First-principles data

Crystal	Symmetry	Case	Functional	Remark	Result	measured
orthorhombic ordered Mg0.25Cd0.75O	Amm2, #38	(010) slab, film 12.9 angstroms in thickness	HSE06	-	computed E_g^dir 1.685 eV	-
orthorhombic PdNiSi	Amm2, #38	(010) slab, film 22.5 angstroms in thickness	PBEsol	-	workfunction 4.95 eV	-
rhombohedral ScInGa2O6	R3, #146	-	WC	-	enthalpy of mixing ΔH_mix from the R3 end members ScIn3O6 and ScGa3O6 7.522 meV per atom	-
tetragonal ordered CuS0.5Te0.5	P4mm, #99	free-standing 2D crystal, layer count 2	PBE+D3(BJ)	-	average nearest-neighbour interatomic distance 2.372 Å; geometric thickness (center to center of the outermost atoms) 8.860 Å; mean interlayer d-spacing 5.573 Å	-
orthorhombic ordered AlAs0.5P0.5	Pmc2_1, #26	(010) slab, film 13.6 angstroms in thickness	PBE	-	conduction band minimum below the vacuum level 3.99 eV	-
orthorhombic HfZr2TiO8	Cmm2, #35	-	PBE	-	mean atomic volume 12.4 A^3/atom	-
pyrite PdSe2	-	(001) slab, film 12.7 angstroms in thickness	LDA	doubtful: it includes the strain energy of another functional's geometry	γ_surf 0.50 J/m2	-
orthorhombic CdHgPI	Pmm2, #25	neutral Hg vacancy (VHg), 32-atom supercell	PBEsol	-	M_tot per cell 2 Bohr magnetons; largest atomic spin magnetic moment 0.319 Bohr magnetons	-
CuAl6	C2/m	(100) surface, 11.2 Å film	EAM (force field)	-	γ_surf 0.94 J/m2	-
hexagonal ordered W0.25Mo0.75Se2	P-6m2, #187	Ta substitutional on Mo (TaMo) (site 2 of 2), 1-in-9 replacement	PBE+D3(BJ)	-	energy of substitution -0.32 eV	-
monoclinic Al2B3P5	Cm, #8	(010) slab, film 5.1 angstroms in thickness	LDA	-	ionization potential (IP) 5.21 eV	-
brucite MgH2O2	P-3m1	-	r²SCAN+D3(BJ)	-	mean atomic volume 7.7 A^3/atom	volume 8.15 Å³/atom (diffraction)
trigonal Cu3ZnPd2	P-3m1, #164	-	PBEsol	-	ΔE_f -0.16 eV atom⁻¹	-
hexagonal Mn3Sn	P6_3/mmc, #194	-	PBEsol	-	largest atomic spin magnetic moment 1.616 Bohr magnetons	ordered moment 3 μB (for Mn, by neutron diffraction)
tetragonal Mg2Ni	I4/mcm, #140	(101) slab, film 5.9 angstroms in thickness	LDA	doubtful	N(E) within ~0.2 eV of E_F 0.552 states/eV per atom	-
MnIrSi	Pnma	(010) surface, 7.7 Å film	PBE	-	net magnetic moment μ 1.24 μB per atom	-
PbI2	-	Tl substitutional on Pb (TlPb) in a sheet, 1-in-12 replacement	LDA	-	ionization potential (IP) 5.73 eV	-
cubic Ru	Fm-3m, #225	-	PBE	-	N(E) within ~0.2 eV of E_F 1.055 states/eV per atom; average Fermi velocity 6.971 10⁵ m/s	-
zinc-blende CuBr	-	(110) slab, film 7.9 angstroms in thickness	RPBE	-	conduction band minimum below the vacuum level 3.75 eV	-
TiRuSi	-	(001) slab, roughly 7 angstroms thick, using the ordered phase's crystallographic axes	PBE	-	cell length a 3.958 Å; cell length b 6.101 Å; average nearest-neighbour interatomic distance 2.429 Å; geometric thickness (center to center of the outermost atoms) 5.691 Å	-
trigonal ordered Mg0.5Cd0.5S	P3m1, #156	neutral Mg-on-Cd antisite (MgCd), 36 atoms per supercell, pure elements as reference	SevenNet-l3i5+D3(BJ) (machine-learned potential)	-	ΔE_f -1.68 eV	-
MnNi2Ge2	Cmcm	(001) surface, 9.9 Å film	PBEsol	doubtful: it includes the strain energy of another functional's geometry	γ_surf 1.03 J/m2	-
tetragonal HfTi5Cr2N8	I4/mmm, #139	-	r2SCAN	not the ground state	N(E) within ~0.4 eV of E_F 0.391 states/eV per atom; degree of spin polarisation around E_F 3.30 %; largest atomic spin magnetic moment 2.729 Bohr magnetons; enthalpy of mixing ΔH_mix from the P4/mmm end members Ti3CrN4 and Hf3CrN4 14.99 meV per atom	-
cubic Ti2MnOs	Fm-3m, #225	Co substitutional on Mn (CoMn), 1-in-8 replacement	PET-OMat-S (machine-learned potential)	-	energy of substitution -0.53 eV	-